orthorhombic VInPb2O6 (Pmm2), (001) in-plane biaxial strain of +2% by r2SCAN meta-GGA -> calculated minimum direct band gap 1.514 eV
tin diselenide, freestanding sheet, in the SnS2 lattice by GLLB-SC -> calculated band gap Eg 1.2 eV
RbCrS2O6 (P63mc) by r2SCAN meta-GGA -> net spin moment 0.3 μB/atom
Pd2NiB3 (Cmcm), +3% uniaxial strain along [010], other dimensions held by GGA-PBEsol -> average nearest-neighbor distance 2.010 Å, minimum first-shell coordination distance d_min of B 1.755 Å, distance from B to its farthest first-shell neighbor 1.817 Å
monoclinic Sn3GeSi2N8 (Pm) by GLLB-SC (remark: doubtful) -> harmonic average of the effective mass of holes over crystal directions 2.159 m0
orthorhombic CuInO (Cmme), at 3 GPa by r2SCAN+D3(BJ) -> average DOS within approximately ±0.2 eV of the Fermi level 0.120 states/eV per atom
fcc cobalt by SevenNet-0 (machine-learned potential) -> K0 123 GPa; vs expt.: bulk modulus = 182 GPa (300 K)
PtAg4 (Im-3m) by r2SCAN meta-GGA -> average DOS within approximately ±0.2 eV of the Fermi level 0.241 states/eV per atom
SnSSe, freestanding sheet, uniaxial strain εyy = +2.25%, y in-plane and ⊥ shortest lattice vector by DFT-LDA -> VBM depth below vacuum 6.3 eV
CuYCl4 (P2/m) by optB88-vdW (remark: doubtful: it includes the strain energy of another functional's geometry) -> formation enthalpy -1.8 eV atom⁻¹
Zr3MoN4 (Cmmm), on the lattice of Ti3MoN4 by GGA-PBE -> average DOS within approximately ±0.2 eV of the Fermi level 0.269 states/eV per atom
cubic Pt2P (Fm-3m) by GGA-PBEsol -> formation enthalpy -0.3 eV atom⁻¹
CaCd2P2 (P-3m1), at 3 GPa by GGA-PBEsol -> conduction-band effective mass 0.14 m0
trigonal Nb3ZrHf2N6 (P3m1) by MACE-MPA-0 (machine-learned potential) -> lowest Γ-point phonon frequency excluding acoustic modes (imaginary reported as negative) 59.03 cm⁻¹
Ca2ScTaO6 (Pmm2), on the lattice of Pb2ScTaO6 by GGA-PBE -> average nearest-neighbor distance 2.037 Å, average of the 6 shortest interatomic distances from the Ca site 2.560 Å
NiAs-type manganese selenide by SevenNet-l3i5 (machine-learned potential) (remark: without LO-TO splitting) -> highest-frequency Γ mode without LO–TO splitting 217 cm⁻¹